DFT results

crystal  symmetry  case  functional  remark  result  experiment
Cd4S2SeTe  P-4m2, tetragonal  -  r²SCAN  -  volume 29 Å³/atom  -
BaSO3 (barium sulfite)  P2_1/m, monoclinic  -  r²SCAN  without LO-TO splitting  highest zone-center phonon frequency 947 cm-1  -
ordered GaP0.2As0.8  I-4m2, tetragonal  +1.6% biaxial strain in (001), no Poisson relaxation  HSE  -  computed smallest direct gap 1.220 eV; energy relative to the unstrained cell 5.989 meV/atom; mean in-plane stress, positive in tension 2.583 GPa  unstrained GaP0.2As0.8 (alloy, F-43m): band gap 1.62 eV (300 K)
Cu2CdGeS2Se2  Fmm2  -3.6% biaxial strain in the (001) plane  HSE  -  lowest optical phonon at the zone centre (negative if imaginary) 53.75 cm⁻¹  -
Ta4WCr  P4/mmm, tetragonal  -  SevenNet-l3i5 (machine-learned potential)  -  lowest optical phonon at the zone centre (negative if imaginary) 53.32 cm⁻¹  -
CdNiC2O6  R-3, rhombohedral  -  GGA-PBEsol  -  formation energy -1.3 eV/atom  -
Zr3Co4Ge4  Immm, orthorhombic  -2.4% biaxial strain in (001), no Poisson relaxation  r²SCAN  without LO-TO splitting  highest zone-center phonon frequency 331 cm-1  -
BaInPdCd  R3m  -  GGA-PBEsol  -  computed band gap 0.0 eV  -
Cd2ZrO4  Imma  on the lattice of Mg2ZrO4  HISS  -  computed band gap 4.5 eV  -
YPtAu2  I4/mmm, tetragonal  -  MACE-MPA-0 (machine-learned potential)  -  volume 19 Å³/atom  -
ZnCuP2O7  P1, triclinic  -  r²SCAN  -  volume 11 Å³/atom  -
In4BiSb2Se  I-42m  -1% biaxial strain in the (100) plane  r²SCAN  -  volume 36 Å³/atom  -
TaIr  Cmcm, orthorhombic  -  GGA-PBEsol  -  Poisson's ratio (Hill average) 0.348; longitudinal speed of sound in a polycrystal 4.611 km/s; transverse speed of sound in a polycrystal 2.225 km/s; elastic Debye temperature 294.7 K  -
CaLa2PtO  P4/mmm, tetragonal  -  HSEsol+SOC  -  density of states within about 0.2 eV of the Fermi level 0.526 states/eV per atom  -
Fr2ZnF5  P4/mmm  +1% uniaxial strain along [110]  optB88-vdW  doubtful: the average over energy may be far from the value at the Fermi level itself, and can even change the other way  density of states within about 0.2 eV of the Fermi level 0.896 states/eV per atom  -
K2Pd2PtTe4  C2/m, monoclinic  -  PET-OMAD-S (machine-learned potential)  -  formation energy -0.5 eV/atom  -
Na2CdS2  P3m1, trigonal  -  PET-OMAD-S (machine-learned potential)  -  volume 22 Å³/atom  -
Ga3AlSbP3  Pm, monoclinic  -  MS-PBEl  -  formation energy -0.4 eV/atom  -
Cs4Rb2OTe2  C2/m  -  r2SCAN+D3(BJ)-ATM  -  volume 40 Å³/atom  -
NaCl  P42/mnm  -  MS1  -  formation energy -1.9 eV/atom  NaCl (halite, Fm-3m): formation enthalpy -411.15 kJ/mol, or -2.1307 eV/atom (298 K)
BaS2  I4/mmm  -  r2SCAN+D3(BJ)  -  mean electron effective mass 0.48 m_e  -
rutile germanium dioxide  P4_2/mnm, tetragonal  -0.75% isotropic strain within the (110) plane  r²SCAN  -  lattice constant a 4.400 Å; lattice constant c 2.849 Å; density 6.302 g/cm³; mean distance to the nearest neighbour 1.868 Å; shortest distance from Ge to its first shell of neighbours 1.864 Å; longest distance from Ge to its first shell of neighbours 1.912 Å  unstrained GeO2 (rutile, P42/mnm): a = 4.403, c = 2.865 Å; unstrained GeO2 (tetragonal, P42/mnm): density 6.239 g/cm³ (298 K)
TlHF2  R-3m  +1% uniaxial strain along [0001]  HSE  -  computed smallest direct gap 5.647 eV  -
Ni2Ru3  R-3m  -  MACE-MPA-0 (machine-learned potential)  -  volume 13 Å³/atom  -
SrMgPt2Sn  I-4m2, tetragonal  -  SCAN  -  density of states within about 0.2 eV of the Fermi level 0.433 states/eV per atom  -
Cu2CdSiS2Te2  C2, monoclinic  -  HSE  -  highest zone-centre vibration of the computed cell 485.3 cm⁻¹  -
ZrIrBi  F-43m, cubic  -  RPA@r2SCAN  -  formation energy -0.8 eV/atom  -
La4Se3SCl4  Pm, monoclinic  -  r²SCAN  -  density 5.328 g/cm³; mean distance to the nearest neighbour 2.963 Å; lattice constant a 7.600 Å; lattice constant b 4.348 Å; lattice constant c 9.114 Å; β of the conventional cell 90.22 °  -
Y5Zn  P4/mmm, tetragonal  -  SevenNet-0 (machine-learned potential)  -  volume 29 Å³/atom  -
Rb2ZnGeS4  I-42m, tetragonal  lattice parameters set to Rb2ZnGeSe4 values  LDA  -  computed band gap 2.4 eV  -
Ta2TiMoP4  P3m1  -  GGA-PBEsol  -  formation energy -1.0 eV/atom  -
GaAlBP3  Imm2, orthorhombic  -  PET-MAD-S 1.6 (machine-learned potential)  -  elastic Debye temperature 588.9 K  -